Computed values

RhPtCo3Al10 (Pm), (001)-plane biaxial strain: +2.25%
functional: PBEsol
mean density of states in a window of roughly ±0.4 eV centred on EF: 0.432 states/eV per atom
strain energy: 11.20 meV atom⁻¹
direction-averaged in-plane stress σip (positive for tension): 4.945 GPa

Na2V4O9 (C2/m)
functional: PBE+U
E_f: -2.40 eV per atom

ordered In0.5Ga0.5S (P4/mmm)
functional: PBEsol
remark: without LO-TO splitting
highest phonon wavenumber at q = 0 (without LO–TO splitting): 246 cm⁻¹

Si8C3Ge5 (Pm), 4 GPa
functional: r²SCAN
volume per atom: 16.6 Å³ per atom

ordered Mg0.5Zn0.5O (P3m1), biaxially strained by +2% in the (10-10) plane, cell otherwise fixed
functional: PBE
static relative permittivity: 8.5

ordered W0.25Mo0.75Se0.5Te1.5 (P3m1)
functional: r2SCAN+rVV10
unit-cell parameter a: 3.481 Å
cell parameter along the c axis: 27.84 Å
crystal density: 7.933 g/cm³
average nearest-neighbour interatomic distance: 2.662 Å
minimum first-shell distance around Te: 2.709 Å
maximum first-shell bond length around tellurium: 2.717 Å

MoSi2C3 (P3m1), (0001)-plane biaxial strain: +1.5%
functional: WC
volume per atom: 11.5 Å³ per atom

NiCu3 (C2/m)
functional: PBEsol
average Ni-site bond length (12 nearest neighbors): 2.496 Å

YInN2 (P21/m), -1.5% biaxial strain in the (010) plane
functional: SevenNet-0+D3(BJ) (machine-learned potential)
volume per atom: 13.4 Å³ per atom

ordered AlP0.25As0.75 (R3m), (0001)-plane biaxial strain: +1.5%
functional: PBEsol
remark: without LO-TO splitting
highest phonon wavenumber at q = 0 (without LO–TO splitting): 426 cm⁻¹

Mg2AlTaO6 (Fm-3m)
functional: PBEsol
volume per atom: 10.9 Å³ per atom

ordered GeSe0.25S0.75 (Pm-3m)
functional: PET-OMat-S (machine-learned potential)
G_VRH: 33.22 GPa
E_VRH: 83.22 GPa
C11: 147.5 GPa
C12: 10.27 GPa
C44: 19.48 GPa
Poisson's ratio (Voigt–Reuss–Hill average): 0.252

ordered In0.75Ga0.25Se0.5S0.5 (P3m1)
functional: r2SCAN+D3(BJ)
hole effective mass (harmonic mean over directions): 0.304 m0

Fe7Ge4 (P-6m2), (11-20)-plane biaxial strain: -0.5%
functional: PBE
mean density of states in a window of roughly ±0.4 eV centred on EF: 0.835 states/eV per atom
degree of spin polarisation around EF: -32.48 %
largest on-site spin moment: 2.343 μB
strain energy: 0.481 meV atom⁻¹
direction-averaged in-plane stress σip (positive for tension): -1.261 GPa

ordered Ga0.75Al0.25P0.75As0.25 (Amm2)
functional: PBE
volume per atom: 21.5 Å³ per atom

BaSr2Sn3O6 (C2), at the lattice parameters of BaSr2Co3O6
functional: HSE06
remark: doubtful: the gap is so narrow that the bands may be crossed or inverted
calculated bandgap energy: 0.02 eV

Cs4SnS4 (P-43m)
functional: PET-MAD-S 1.6 (machine-learned potential)
G_VRH: 8.94 GPa
E_VRH: 22.35 GPa
C11: 29.03 GPa
C12: 7.86 GPa
C44: 7.98 GPa

TiRuO4 (P21/c), 5 GPa
functional: BLYP
mean density of states in a window of roughly ±0.4 eV centred on EF: 0.644 states/eV per atom
degree of spin polarisation around EF: -6.77 %
largest on-site spin moment: 0.155 μB

hexagonal GaTe
functional: rSCAN
calculated bandgap energy: 0.25 eV
lab value: GaTe (P63/mmc): smallest direct gap 1.45 eV (film, optical transmission)

ordered CuIn0.5Al0.5O2 (C2/m), biaxially strained by +1% in the (010) plane, cell otherwise fixed
functional: PBE+U+D3
remark: doubtful
hole effective mass (harmonic mean over directions): 2.646 m0

α-quartz SiO2 (P3221), +2% biaxial strain in the (0001) plane
functional: PBEsol
remark: without LO-TO splitting
highest phonon wavenumber at q = 0 (without LO–TO splitting): 1147 cm⁻¹
lab value: unstrained SiO2 (P3221): highest zone-centre phonon 1157 cm⁻¹ (1.5 K, infrared reflectivity fit)

Zr2GeSiO8 (P-4m2), +3% biaxial strain in the (100) plane, other dimensions held
functional: PBEsol
average electron effective mass: 0.96 m0

In2GeSiO7 (Cm), (001)-plane biaxial strain: +0.8%
functional: PBEsol
unit-cell parameter a: 6.653 Å
b: 8.840 Å
cell parameter along the c axis: 4.816 Å
crystal density: 5.311 g/cm³
average nearest-neighbour interatomic distance: 1.765 Å
minimum first-shell distance around O: 1.616 Å

InAlN2 (Cm)
functional: PBEsol
volume per atom: 12.8 Å³ per atom

CdZn2S3 (P3m1)
functional: Stillinger-Weber (force field)
volume per atom: 21.4 Å³ per atom

ordered PbS0.25Se0.375Te0.375 (Pmm2)
functional: r2SCAN+rVV10
calculated Eg (direct): 0.797 eV

Ti2P2As3I3 (Cm), +1.5% [010] uniaxial strain
functional: PBE
mean density of states in a window of roughly ±0.2 eV centred on EF: 0.437 states/eV per atom

GeSi3O8 (P3)
functional: SevenNet-0+D3(BJ) (machine-learned potential)
E_f: -2.53 eV per atom

YAl2N3 (Cmc21), +2% [010] uniaxial strain
functional: PBEsol
volume per atom: 12.5 Å³ per atom

ordered AlP0.8As0.2 (R3m)
functional: BLYP
calculated bandgap energy: 1.53 eV

Sc2YAlO6 (R3)
functional: MACE-MPA-0+D3(BJ) (machine-learned potential)
remark: without LO-TO splitting
highest phonon wavenumber at q = 0 (without LO–TO splitting): 649 cm⁻¹

ferroelectric LiTaO3 (R3c), (11-20)-plane biaxial strain: -1.2%
functional: PET-OMAD-S (machine-learned potential)
volume per atom: 10.3 Å³ per atom
lab value: unstrained LiTaO3 (R3c): volume 10.57 Å³/atom (293 K, diffraction)